Simulation summary

* MnCuLi4O4 (space group P2/m): PBE formation energy -1.52 eV/atom
* TaScPb2O6 (space group P4/mmm): PBEsol (remark: doubtful) electron effective mass 0.44 m_e
* AlMoTi (space group F-43m): MACE-MPA-0 (machine-learned potential) elastic constant C11 93.20 GPa, elastic constant C12 78.45 GPa, elastic constant C44 -13.24 GPa
* Cs3Ag2Cl5 (space group P4/mmm): PBE (remark: doubtful) hole mass (harmonic mean over directions) 1.307 m_e
* Ge2Si5C5 (space group P3m1): LDA (remark: doubtful: it includes the strain energy of another functional's geometry) formation energy 0.53 eV/atom
* BiSbSe3, nanosheet: LDA electron affinity 5.01 eV
* ordered Ga0.5Al0.5P0.5Sb0.5 (space group R3m): PBE formation energy -0.23 eV/atom
* niccolite (NiAs), at a pressure of 2.5 GPa: PBEsol calculated band gap 0.00 eV [measured: NiAs (niccolite, P63/mmc) at ambient pressure: band gap = 0 eV (metallic, no gap)]
* CuAl2 (space group P4/mmm): PET-MAD-S 1.6 (machine-learned potential) energy relative to the C2/m structure 39.81 meV/atom
* full-Heusler AlNi2Mn, uniaxial strain ∥ [001]: +3%: PBEsol density of states within about 0.2 eV of the Fermi level 0.678 states/eV per atom, mean Fermi velocity 4.168 10⁵ m/s, spin polarisation near the Fermi level -35.01 %, largest spin moment on one atom 3.192 μB, energy relative to the unstrained cell 1.067 meV/atom, uniaxial stress, positive in tension 0.783 GPa
* Ge-I: PBEsol volume 23.4 Å³/atom [measured: volume = 22.64 Å³/atom (298 K, diffraction)]
* Pt2Fe2HfMg (space group Imm2): MACE-MPA-0 (machine-learned potential) shear modulus (Hill average) 69.61 GPa, Young's modulus (Hill average) 184.2 GPa
* VNbO4 (space group Pmma), -1.5% uniaxial strain along [010]: LDA density of states within about 0.4 eV of the Fermi level 0.451 states/eV per atom, spin polarisation near the Fermi level 41.88 %, largest spin moment on one atom 1.404 μB
* TaNSe (space group P21/c): r²SCAN density of states within about 0.4 eV of the Fermi level 0.106 states/eV per atom
* ordered Al0.2Sc0.8N (space group R-3m): PBE formation energy -1.71 eV/atom
* ordered Ta0.5Nb0.5N (space group P-3m1): PBE formation energy -1.11 eV/atom
* Ni3Ru3ZrSc (space group P-4m2): LDA volume 13.3 Å³/atom
* ordered BeSn0.5Si0.5N2 (space group I-4): LDA volume 9.4 Å³/atom
* SnMn3C (space group Pm-3m): RPBE magnetic moment 0.66 μB/atom [measured: saturation moment per atom = 0.42 μB (perovskite, ferromagnetic, per Mn atom)]
* AlZnScO4 (space group R3m), (0001) in-plane biaxial strain of -2.4%: HSE06 calculated smallest direct gap 5.096 eV
* ordered Sn0.25Si0.75O2 (space group Pmmm): PBEsol longest distance from Si to its first shell of neighbours 1.902 Å
* TiAl2PbO6 (space group P-3m1): SevenNet-l3i5 (machine-learned potential) shear modulus (Hill average) 50.99 GPa, Young's modulus (Hill average) 136.8 GPa, elastic constant C11 171.2 GPa, elastic constant C12 100.4 GPa, elastic constant C13 133.8 GPa, elastic constant C33 290.7 GPa
* ordered Hf0.25Zr0.75O2 (space group P-4m2), ε = +2.4% along [110], all other strain components zero: PBE calculated smallest direct gap 4.018 eV
* Ru6NbAl (space group P4/mmm): vdW-DF2 density of states within about 0.2 eV of the Fermi level 1.279 states/eV per atom
* MoFeAl6 (space group C2/m), +1.2% biaxial strain in the (100) plane: LDA calculated band gap 0.00 eV
* Al2GaP3 (space group I-4m2): PBE hole mass (harmonic mean over directions) 0.295 m_e
* CdVO3 (space group Cmmm): r²SCAN magnetic moment 0.20 μB/atom [measured: CdVO3 (Pnma): net moment = 0.2 μB/atom (roughly, at 2 K, by SQUID magnetometry, on a polycrystal)]
* Pd4Eu3Ge4 (space group I-43m): PBE+U largest spin moment on one atom 6.740 μB
* ordered Sn0.25Ge0.75 (space group P-4m2): r²SCAN volume 25.8 Å³/atom
* S (space group Pbam), uniaxial strain ∥ [001]: +2%: PBE+D3(BJ) density of states within about 0.2 eV of the Fermi level 0.507 states/eV per atom, mean Fermi velocity 7.062 10⁵ m/s, uniaxial stress, positive in tension 4.478 GPa
* Se (space group C2/m): r²SCAN (remark: doubtful) density of states within about 0.2 eV of the Fermi level 0.126 states/eV per atom
* ordered Zr0.5Ti0.5N (space group Cmmm): r²SCAN lattice constant a 8.878 Å, lattice constant b 12.52 Å, lattice constant c 3.128 Å, density 6.384 g/cm³, mean distance to the nearest neighbour 2.165 Å, shortest distance from Ti to its first shell of neighbours 2.110 Å